First-principles data

formula; symmetry; method; bulk elastic modulus [GPa]; experimental value
B2 AuZn; Pm-3m; rVV10; 111; bulk modulus = 138.4 GPa (single crystal, from measured elastic constants)
TaNb₃V₂C₃; Cm; MACE-MPA-0 (machine-learned potential); 240; -
zinc-blende tin carbide; -; DFT-r2SCAN; 136; -
palladium (Pd); -; DFT-PBE; 167; bulk modulus = 184 GPa (fcc)